compound, symmetry, case, theory, remark, result, observed
Zr8Al4CN3, P-3m1, -, GGA-PBEsol, -, density of states within about 0.4 eV of the Fermi level 0.379 states/eV per atom, -
hexagonal LiCuS, "P6₃/mmc, no. 194", biaxially strained by +1% in the (0001) plane, r²SCAN, -, mean electron effective mass 0.21 m_e, -
rhombohedral SrIn₂TiO₆, "R32, no. 155", -, PET-OMat-S (machine-learned potential), -, lowest optical phonon at the zone centre (negative if imaginary) -298.4 cm⁻¹, -
orthorhombic manganese selenide, "Cmc2₁, no. 36", under uniaxial strain of -1% in the [010] direction, GGA-PBEsol, -, longest distance from Se to its first shell of neighbours 2.470 Å; mean transverse strain 0.337 %, -
orthorhombic Ag₂CuSn, "Pmm2, no. 25", -, GGA-PBEsol, -, density of states within about 0.2 eV of the Fermi level 0.260 states/eV per atom, -
TaCo2, Fd-3m, +0.5% biaxial strain in the (111) plane, GGA-PBEsol, -, density of states within about 0.2 eV of the Fermi level 1.360 states/eV per atom; spin polarisation near the Fermi level -20.13 %; largest spin moment on one atom 0.384 μB; energy relative to the unstrained cell 0.667 meV/atom, -
zinc-blende Si₀.₅Ge₀.₅, -, biaxially strained by -1.6% in the (110) plane, Tersoff (force field), -, "energy relative to the unstrained cell 6.718 meV/atom; mean in-plane stress, positive in tension -3.238 GPa", -
orthorhombic ordered InP₀.₅As₀.₅, "Pmn2₁, no. 31", under uniaxial strain of -0.5% in the [100] direction, SevenNet-0+D3(BJ) (machine-learned potential), -, volume 26.7 Å³/atom, -
trigonal ordered Sn₀.₇₅Si₀.₂₅, "P3m1, no. 156", biaxially strained by -3% in the (0001) plane, PBE+D3(BJ), -, "energy relative to the unstrained cell 18.69 meV/atom; mean in-plane stress, positive in tension -2.956 GPa", -
Sr2FeNbO6, P4/mmm, -, PBE+rVV10L, doubtful, spin polarisation near the Fermi level -39.98 %, -
hexagonal molybdenum mononitride, "P6₃/mmc, no. 194", "+2.4% strain along the [0001] axis, no transverse cell relaxation", SevenNet-0 (machine-learned potential), -, "energy relative to the unstrained cell 14.05 meV/atom; uniaxial stress, positive in tension 18.10 GPa", -
trigonal BeCdSeTe, "P3m1, no. 156", -, GGA-PBEsol, -, lowest optical phonon at the zone centre (negative if imaginary) 48.17 cm⁻¹, -
InB3N2P2, P-6m2, -, r2SCAN+rVV10, -, density of states within about 0.2 eV of the Fermi level 0.070 states/eV per atom, -
trigonal ordered W₀.₅Mo₀.₅N, "P3m1, no. 156", -, r²SCAN, -, lowest optical phonon at the zone centre (negative if imaginary) 99.09 cm⁻¹, -
monoclinic SnPbGeSiO₈, "P2, no. 3", -, GGA-PBEsol, -, volume 10.5 Å³/atom, -
ZrTi2NbSi8, Pmm2, -, MACE-MPA-0 (machine-learned potential), -, bulk modulus 153 GPa, -
PdPtNi6, P4/mmm, -, PET-OMat-S (machine-learned potential), -, bulk modulus 197 GPa, -
W2MoO9, Cmmm, +0.8% uniaxial strain along [001], GGA-PBE, -, "energy relative to the unstrained cell 1.453 meV/atom; uniaxial stress, positive in tension 4.086 GPa", -
rhombohedral BaCeO₂F₂, "R3m, no. 160", biaxially strained by -1% in the (101̄0) plane, GGA-PBE, doubtful, hole mass (harmonic mean over directions) 8.751 m_e, -
tetragonal silver metaborate, "I4̄2d, no. 122", -, GGA-PBE, -, mean electron effective mass 0.47 m_e, -
tetragonal titanium dioxide, "P4₂/nmc, no. 137", pressurized to 4 GPa, PET-MAD-S 1.6 (machine-learned potential), -, volume 9.6 Å³/atom, "TiO2 (P42/mnm) at ambient pressure: volume = 10.39 Å³/atom (300 K, diffraction)"
dyscrasite (Ag₃Sb), "Pmm2, no. 25", "+1.6% strain along the [100] axis, no transverse cell relaxation", r²SCAN, -, mean distance to the nearest neighbour 2.929 Å; shortest distance from Sb to its first shell of neighbours 2.970 Å; longest distance from Sb to its first shell of neighbours 3.240 Å, -
cubic BaSnN₃, "Pm3̄m, no. 221", -, PET-MAD-S 1.6 (machine-learned potential), -, lowest optical phonon at the zone centre (negative if imaginary) 126.9 cm⁻¹, -
EuCo3Ni2P3, Cmcm, -, PBE+U, -, lattice constant a 3.556 Å; lattice constant b 11.65 Å; lattice constant c 11.52 Å, -
orthorhombic Be₂MnV₂O₆, "Pnnm, no. 58", -, PBE+U, -, lattice constant a 4.686 Å; lattice constant b 5.416 Å; lattice constant c 8.633 Å, -
rhombohedral SbBN₂, "R3, no. 146", -, PBE+D3(BJ), -, density 4.329 g/cm³; mean distance to the nearest neighbour 1.609 Å; lattice constant a 4.810 Å; lattice constant c 27.67 Å; mean distance from the Sb site to its 3 nearest neighbours 2.056 Å, -
Cu2SnGeO6, R3, -, GGA-PBE, -, volume 11.0 Å³/atom, -
Ti2TaMoSe8, Pmm2, -2.4% biaxial strain in the (010) plane, rev-vdW-DF2, -, volume 20.8 Å³/atom, -
monoclinic SnGe₂S₃, "Cm, no. 8", -, optB86b-vdW, -, calculated band gap 0.23 eV, -
orthorhombic ordered SrZr₀.₅Hf₀.₅O₃, "Pmm2, no. 25", -, MACE-MPA-0 (machine-learned potential), -, bulk modulus 142 GPa, -
rhombohedral Ag₂SiTeO₆, "R3, no. 146", biaxially strained by +3.6% in the (0001) plane, LDA, -, volume 12.2 Å³/atom, -
W2SSe3, P-3m1, at 1.5 GPa, PBE+D3(BJ), -, volume 18.7 Å³/atom, -